Calculated properties

Calculations on InSbS3 (space group Pnma) with HSE06+D3 yield a calculated smallest valence-to-conduction band separation at the same k-point of 2.16 eV, a calculated SOC-corrected band gap of 2.01 eV, a density ρ of 4.92 g/cm3 and an energy above the convex hull of competing phases of -12 meV/atom. With HSE, we obtain for K2NaY2(AsO4)3 (space group I41/acd) a calculated smallest valence-to-conduction band separation at the same k-point of 5.51 eV, a calculated SOC-corrected band gap of 5.51 eV, a density ρ of 4.01 g/cm3 and an energy above the convex hull of competing phases of 24 meV/atom. With HSE, we obtain for GaCrS₃ (space group P31c, No. 159) a calculated smallest valence-to-conduction band separation at the same k-point of 2.50 eV. With r²SCAN, we obtain for HgOsO4 (space group Cmmm) a calculated smallest valence-to-conduction band separation at the same k-point of 1.57 eV. With HSE, we obtain for Sr3B8O13F4 (space group Cm) a calculated smallest valence-to-conduction band separation at the same k-point of 9.26 eV and a calculated SOC-corrected band gap of 8.89 eV. With HSE, we obtain for CsSc₃O₅ (space group Pnma, No. 62) a calculated smallest valence-to-conduction band separation at the same k-point of 5.59 eV. Calculations on ordered GaTe₀.₅Se₀.₅ (space group R3m, No. 160) with HSE yield a calculated smallest valence-to-conduction band separation at the same k-point of 1.41 eV and a calculated SOC-corrected band gap of 1.31 eV. Experiment gives GaTe0.5Se0.5 (alloy, monoclinic, C2/m) a band gap of 1.8 eV (nanostructure, photoluminescence). Calculations on Cu2InGaS4 (space group I-4) with HSE yield a calculated smallest valence-to-conduction band separation at the same k-point of 1.71 eV and a calculated SOC-corrected band gap of 1.70 eV. Calculations on Cs4Li3CuSe2S2 (space group P-4m2) with HSE yield a calculated smallest valence-to-conduction band separation at the same k-point of 2.82 eV and a calculated SOC-corrected band gap of 2.72 eV. With HSE, we obtain for LiAg₂GaF₆ (space group P2₁/c, No. 14) a calculated smallest valence-to-conduction band separation at the same k-point of 4.18 eV. Calculations on BaIn₂Te₂ (space group R3̄m, No. 166) with HSE yield a calculated smallest valence-to-conduction band separation at the same k-point of 1.40 eV and a calculated SOC-corrected band gap of 0.88 eV. Calculations on ScVO4 (space group Cmcm) with HSE yield a calculated smallest valence-to-conduction band separation at the same k-point of 4.71 eV, a density ρ of 3.39 g/cm3 and an energy above the convex hull of competing phases of -25 meV/atom. In experiments on ScVO4 (I41/amd), the optical gap is 3.49 eV (77 K, lowest band of the luminescence excitation spectrum) and the density is 3600 kg/m³. Calculations on ordered Sr₀.₅Ca₀.₅O (space group I4̄2d, No. 122) with HSE yield a calculated smallest valence-to-conduction band separation at the same k-point of 4.10 eV. With HSE, we obtain for FeAuSe₂ (space group Pna2₁, No. 33) a calculated smallest valence-to-conduction band separation at the same k-point of 1.41 eV and a calculated SOC-corrected band gap of 1.37 eV. Calculations on Cu₃Ni₂TaO₆ (space group C2/m, No. 12) with r2SCAN+U yield a calculated smallest valence-to-conduction band separation at the same k-point of 1.76 eV. Calculations on Sr₂CuO₂I₂ (space group I4/mmm, No. 139) with r2SCAN+U+rVV10 yield a calculated smallest valence-to-conduction band separation at the same k-point of 1.12 eV. Calculations on Li3In17N18 (space group Cm) with r2SCANh yield a calculated smallest valence-to-conduction band separation at the same k-point of 0.79 eV, a density ρ of 6.64 g/cm3 and an energy above the convex hull of competing phases of 21 meV/atom. Calculations on GaAlSe₃ (space group I4₁/amd, No. 141) with HSE yield a calculated smallest valence-to-conduction band separation at the same k-point of 1.81 eV. Calculations on Ag₄(SO₄)Te (space group P2₁3, No. 198) with HSE yield a calculated smallest valence-to-conduction band separation at the same k-point of 1.75 eV, a density ρ of 6.21 g/cm3 and an energy above the convex hull of competing phases of -20 meV/atom. With r²SCAN, we obtain for KNaTl₂V₂O₇ (space group P3, No. 143) a calculated smallest valence-to-conduction band separation at the same k-point of 2.49 eV. With HSE, we obtain for Mg3SnMo6O16 (space group R-3m) a calculated smallest valence-to-conduction band separation at the same k-point of 2.24 eV. Calculations on LiMgInTeO₆ (space group R3, No. 146) with HSE yield a calculated smallest valence-to-conduction band separation at the same k-point of 3.96 eV. Calculations on orthorhombic-I zirconium oxide (space group Pbca, No. 61) with r²SCAN yield a calculated smallest valence-to-conduction band separation at the same k-point of 4.10 eV. Experimentally, ZrO2 (monoclinic, P21/c) has a smallest direct gap of 5.3 eV (electron energy loss spectroscopy). Calculations on Ca₅Mg₄V₆O₂₄ (space group C2, No. 5) with HSE yield a calculated smallest valence-to-conduction band separation at the same k-point of 4.97 eV, a density ρ of 3.23 g/cm3 and an energy above the convex hull of competing phases of 32 meV/atom. In the lab, Ca5Mg4V6O24 (garnet, Ia-3d) shows an optical gap of 2.59 eV (powder, diffuse reflectance).